Q: What does PET-OMat-S (machine-learned potential) give for ZnFe2Se4 (space group C2/m) (remark: doubtful: it relaxed to a cell whose proportions differ from the given one's by over 8%)?
A: The volume per atom is 18 Å^3/atom.

Q: What does MACE-MPA-0 (machine-learned potential) give for monoclinic NiCu9 (space group Cm) (-2% uniaxial strain along [001])?
A: The volume per atom is 12 Å^3/atom.

Task: estimate the mBEEF result for monoclinic HfTiW2C3 (space group Cm).
Answer: volume per atom 12 Å^3/atom

Task: estimate the DFT-LDA result for tetragonal Mn4Co3Pd (space group P4/mmm) (remark: doubtful: it relaxed to a cell whose proportions differ from the given one's by over 8%).
Answer: volume per atom 11 Å^3/atom

Task: estimate the r²SCAN+D3(BJ) result for paraguanajuatite (Bi2Se3) (-1.5% uniaxial strain along [1-100]).
Answer: volume per atom 29 Å^3/atom
Experiment gives unstrained Bi2Se3 (R-3m) a volume of 28.38 Å³/atom (diffraction).

Q: What does r²SCAN+D4 give for cubic Xe (space group Fm-3m)?
A: The volume per atom is 62 Å^3/atom.

Task: estimate the PET-OMat-S (machine-learned potential) result for hexagonal TaAg3 (space group P-6m2).
Answer: volume per atom 18 Å^3/atom

Q: What does DFT-LDA give for BTe (space group Fmm2)?
A: The volume per atom is 20 Å^3/atom.

Task: estimate the HSE06 hybrid DFT result for hexagonal MoCoGaC (space group P63mc).
Answer: volume per atom 12 Å^3/atom

Task: estimate the PET-OMAD-S (machine-learned potential) result for cubic ZrAuIn (space group P-43m).
Answer: volume per atom 23 Å^3/atom

Q: What does PET-MAD-S 1.6 (machine-learned potential) give for monoclinic Cd2Zn4STe2Se3 (space group Cm) (-1% biaxial strain in the (001) plane)?
A: The volume per atom is 26 Å^3/atom.

Task: estimate the DFT (PBEsol) result for TiPdAl (space group P63/mmc).
Answer: volume per atom 15 Å^3/atom

Q: What does r2SCAN meta-GGA give for CsNiF3 (space group Pm-3m) (remark: not the ground state)?
A: The volume per atom is 15 Å^3/atom.
Experiment gives CsNiF3 (P63/mmc) a volume of 17.60 Å³/atom (diffraction).

Q: What does DFT (PBEsol) give for monoclinic Y3GaSe2 (space group C2/c) (remark: doubtful: it relaxed to a cell whose proportions differ from the given one's by over 8%)?
A: The volume per atom is 24 Å^3/atom.

Q: What does HSE06+D3 give for nitronium nitrate (N2O5) (space group P63/mmc)?
A: The volume per atom is 12 Å^3/atom.
When it is measured, the volume is 11.89 Å³/atom (diffraction).

Task: estimate the DFT (PBEsol) result for In3GaAs2Sb2 (space group Fmm2) (-1.5% biaxial strain in the (001) plane).
Answer: volume per atom 29 Å^3/atom